Calculated properties

## In3CrO6 (indium chromium oxide) in R-3, no. 148
r²SCAN+U results
remark: without LO-TO splitting
highest optical phonon frequency at Γ: 668 1/cm

## MgCr2O4 (magnesium chromium oxide) in Fd-3m, no. 227
r²SCAN+U results
remark: without LO-TO splitting
highest optical phonon frequency at Γ: 682 1/cm
lab value: highest zone-centre phonon = 684 cm⁻¹ (single crystal, Raman)

## CsSmMnSe3 (cesium samarium manganese selenide) in Cmcm, no. 63
r²SCAN+rVV10 results
remark: without LO-TO splitting
highest optical phonon frequency at Γ: 255 1/cm

## Sc2TiVO6 in R3
r²SCAN+U results
remark: without LO-TO splitting
highest optical phonon frequency at Γ: 640 1/cm

## In3PO4 in P63
r²SCAN results
remark: without LO-TO splitting
highest optical phonon frequency at Γ: 998 1/cm

## Sr2FeScO5 (strontium iron scandium oxide) in Cmc2_1, no. 36
r²SCAN+U results
remark: without LO-TO splitting
highest optical phonon frequency at Γ: 659 1/cm
lab value: Sr2FeScO5 (Ima2): highest zone-centre phonon = 697 cm⁻¹ (powder, 295 K, Raman)

## Ba2PdS3 in Immm
r²SCAN+rVV10 results
remark: has imaginary modes; without LO-TO splitting
highest optical phonon frequency at Γ: 296 1/cm

## rock salt ScSe in Fm-3m, no. 225
r²SCAN results
remark: without LO-TO splitting
highest optical phonon frequency at Γ: 237 1/cm